At the GGA-PBEsol level, V3InO6 [R3] shows an elastic tensor component C13 of 177.1 GPa, an elastic tensor component C33 of 241.1 GPa, an elastic tensor component C44 of 82.43 GPa, a maximum local spin moment of 1.625 μ_B, a Poisson's ratio (Voigt–Reuss–Hill average) of 0.365 and a longitudinal acoustic velocity (polycrystalline average) of 7.189 km s⁻¹.

According to GGA-PBEsol, CdHgMg5S7 [R3m] has an elastic tensor component C13 of 40.57 GPa, an elastic tensor component C33 of 91.99 GPa, an elastic tensor component C44 of 15.25 GPa, a Poisson's ratio (Voigt–Reuss–Hill average) of 0.364, a longitudinal acoustic velocity (polycrystalline average) of 4.927 km s⁻¹ and a polycrystalline shear wave velocity of 2.278 km s⁻¹.

According to GGA-PBEsol, MgHgS2 [I-42d] has an elastic tensor component C13 of 52.74 GPa, an elastic tensor component C33 of 73.75 GPa, an elastic tensor component C44 of 24.92 GPa, a Poisson's ratio (Voigt–Reuss–Hill average) of 0.369, a longitudinal acoustic velocity (polycrystalline average) of 4.008 km s⁻¹ and a polycrystalline shear wave velocity of 1.823 km s⁻¹.

At the GGA-PBEsol level, Ti2PdFeZn2In2 [P-4m2] shows an elastic tensor component C13 of 120.9 GPa, an elastic tensor component C33 of 148.0 GPa, an elastic tensor component C44 of 70.28 GPa, a maximum local spin moment of 1.597 μ_B, a Poisson's ratio (Voigt–Reuss–Hill average) of 0.385 and a longitudinal acoustic velocity (polycrystalline average) of 4.511 km s⁻¹.

When BaSi2 (Pnma) is measured, the longitudinal speed of sound is 4.1 km/s (measured sound velocity). According to r²SCAN, EuGe2-type BaSi2 has an elastic tensor component C13 of 28.66 GPa, an elastic tensor component C33 of 85.08 GPa, an elastic tensor component C44 of 51.06 GPa, a Poisson's ratio (Voigt–Reuss–Hill average) of 0.202, a longitudinal acoustic velocity (polycrystalline average) of 5.118 km s⁻¹ and a polycrystalline shear wave velocity of 3.128 km s⁻¹.

According to GGA-PBEsol, LaAuSi2 [R-3m] has an elastic tensor component C13 of 73.99 GPa, an elastic tensor component C33 of 126.1 GPa, an elastic tensor component C44 of 60.58 GPa, a Drude plasma energy ħω_p averaged over directions of 2.494 eV, a free-carrier plasma energy in the ab plane of 2.540 eV and a bare c-axis plasma frequency ωp,c of 2.399 eV.

At the GGA-PBEsol level, BaPtAuIn [R3m] shows an elastic tensor component C13 of 30.24 GPa, an elastic tensor component C33 of 73.15 GPa, an elastic tensor component C44 of 18.31 GPa, a Drude plasma energy ħω_p averaged over directions of 5.010 eV, a free-carrier plasma energy in the ab plane of 5.800 eV and a bare c-axis plasma frequency ωp,c of 2.830 eV.

According to HSE, NbRh2Cu [P4/mmm] has an elastic tensor component C13 of 201.0 GPa, an elastic tensor component C33 of 360.0 GPa, an elastic tensor component C44 of 131.0 GPa, a Poisson's ratio (Voigt–Reuss–Hill average) of 0.303, a longitudinal acoustic velocity (polycrystalline average) of 5.987 km s⁻¹ and a polycrystalline shear wave velocity of 3.183 km s⁻¹.

According to GGA-PBEsol, BeZn4S5 [I-4m2] has an elastic tensor component C13 of 66.29 GPa, an elastic tensor component C33 of 117.4 GPa, an elastic tensor component C44 of 52.11 GPa, a Poisson's ratio (Voigt–Reuss–Hill average) of 0.297, a longitudinal acoustic velocity (polycrystalline average) of 5.825 km s⁻¹ and a polycrystalline shear wave velocity of 3.131 km s⁻¹.

At the HSE level, Sr3AsClBr2 [P4/mmm] shows an elastic tensor component C13 of 9.33 GPa, an elastic tensor component C33 of 73.36 GPa, an elastic tensor component C44 of 14.50 GPa, a Poisson's ratio (Voigt–Reuss–Hill average) of 0.234, a longitudinal acoustic velocity (polycrystalline average) of 4.002 km s⁻¹ and a polycrystalline shear wave velocity of 2.358 km s⁻¹.

At the HSE03+SOC level, NaBiZr2O6 [R3] shows an elastic tensor component C13 of 47.93 GPa, an elastic tensor component C33 of 156.3 GPa, an elastic tensor component C44 of 60.65 GPa, a Poisson's ratio (Voigt–Reuss–Hill average) of 0.234, a longitudinal acoustic velocity (polycrystalline average) of 5.443 km s⁻¹ and a polycrystalline shear wave velocity of 3.206 km s⁻¹.

According to HSE, La2PtTe [R-3m] has an elastic tensor component C13 of 45.59 GPa, an elastic tensor component C33 of 109.4 GPa, an elastic tensor component C44 of 18.48 GPa, a Poisson's ratio (Voigt–Reuss–Hill average) of 0.336, a longitudinal acoustic velocity (polycrystalline average) of 3.373 km s⁻¹ and a polycrystalline shear wave velocity of 1.677 km s⁻¹.

At the GGA-PBEsol level, NbVMo2 [P4/mmm] shows an elastic tensor component C13 of 149.6 GPa, an elastic tensor component C33 of 400.6 GPa, an elastic tensor component C44 of 63.70 GPa, a Drude plasma energy ħω_p averaged over directions of 8.086 eV, a free-carrier plasma energy in the ab plane of 8.044 eV and a bare c-axis plasma frequency ωp,c of 8.169 eV.

According to vdW-DF2, MgLa2Zn [P4/mmm] has an elastic tensor component C13 of 28.82 GPa, an elastic tensor component C33 of 49.83 GPa, an elastic tensor component C44 of 29.32 GPa, a Poisson's ratio (Voigt–Reuss–Hill average) of 0.269, a longitudinal acoustic velocity (polycrystalline average) of 3.577 km s⁻¹ and a polycrystalline shear wave velocity of 2.012 km s⁻¹.

At the r²SCAN level, BaN2 [I4/mmm] shows an elastic tensor component C13 of 15.02 GPa, an elastic tensor component C33 of 242.8 GPa, an elastic tensor component C44 of 14.23 GPa and a Poisson's ratio (Voigt–Reuss–Hill average) of 0.312.

At the GGA-PBEsol level, Mn2Ga2Ge [P-3m1] shows an elastic tensor component C13 of 44.01 GPa, an elastic tensor component C33 of 281.4 GPa, an elastic tensor component C44 of 56.76 GPa, a maximum local spin moment of 1.919 μ_B, a Poisson's ratio (Voigt–Reuss–Hill average) of 0.286 and a longitudinal acoustic velocity (polycrystalline average) of 5.240 km s⁻¹.

At the r²SCAN level, Al4PAs3 [I-42m] shows an elastic tensor component C13 of 58.76 GPa, an elastic tensor component C33 of 122.4 GPa, an elastic tensor component C44 of 60.69 GPa, a Poisson's ratio (Voigt–Reuss–Hill average) of 0.255, an empirically estimated Vickers hardness of 7.077 GPa and a longitudinal acoustic velocity (polycrystalline average) of 6.479 km s⁻¹.

At the GGA-PBEsol level, RbNaCdS2 [I-4m2] shows an elastic tensor component C13 of 10.83 GPa, an elastic tensor component C33 of 35.16 GPa, an elastic tensor component C44 of 3.01 GPa and a Poisson's ratio (Voigt–Reuss–Hill average) of 0.327.

At the GGA-PBEsol level, LuScCu2O2Te2 [P4mm] shows an elastic tensor component C13 of 55.20 GPa, an elastic tensor component C33 of 127.7 GPa, an elastic tensor component C44 of 21.02 GPa, a Poisson's ratio (Voigt–Reuss–Hill average) of 0.326, a longitudinal acoustic velocity (polycrystalline average) of 4.175 km s⁻¹ and a polycrystalline shear wave velocity of 2.123 km s⁻¹.

At the rVV10 level, Li2HfCl6 [R-3] shows an elastic tensor component C13 of 7.21 GPa, an elastic tensor component C33 of 28.37 GPa, an elastic tensor component C44 of 5.99 GPa and a Poisson's ratio (Voigt–Reuss–Hill average) of 0.269.

According to GGA-PBEsol, Y2NiZn [P4/mmm] has an elastic tensor component C13 of 55.47 GPa, an elastic tensor component C33 of 117.4 GPa, an elastic tensor component C44 of 33.92 GPa, a Poisson's ratio (Voigt–Reuss–Hill average) of 0.302, a longitudinal acoustic velocity (polycrystalline average) of 4.518 km s⁻¹ and a polycrystalline shear wave velocity of 2.406 km s⁻¹.

At the GGA-PBEsol level, Zr2MoAu [P4/mmm] shows an elastic tensor component C13 of 121.6 GPa, an elastic tensor component C33 of 190.8 GPa, an elastic tensor component C44 of 36.52 GPa, a Poisson's ratio (Voigt–Reuss–Hill average) of 0.381, a longitudinal acoustic velocity (polycrystalline average) of 4.435 km s⁻¹ and a polycrystalline shear wave velocity of 1.948 km s⁻¹.

At the GGA-PBEsol level, Al4NP3 [P-4m2] shows an elastic tensor component C13 of 79.63 GPa, an elastic tensor component C33 of 125.7 GPa, an elastic tensor component C44 of 63.83 GPa, a Poisson's ratio (Voigt–Reuss–Hill average) of 0.284, an empirically estimated Vickers hardness of 7.819 GPa and a longitudinal acoustic velocity (polycrystalline average) of 8.162 km s⁻¹.

At the GGA-PBEsol level, AlB2P2As [I-4m2] shows an elastic tensor component C13 of 74.29 GPa, an elastic tensor component C33 of 247.7 GPa, an elastic tensor component C44 of 99.27 GPa, a Poisson's ratio (Voigt–Reuss–Hill average) of 0.211, an empirically estimated Vickers hardness of 13.35 GPa and a longitudinal acoustic velocity (polycrystalline average) of 8.397 km s⁻¹.